{"formula": "Nd2MgTiO6", "sg": "R-3", "xc": "r2SCAN", "volume [Å³/atom]": 11.8}
{"formula": "NiAs-type SnAu", "xc": "r2SCAN", "volume [Å³/atom]": 23.0, "lab value": "volume = 22.35 Å³/atom (diffraction)"}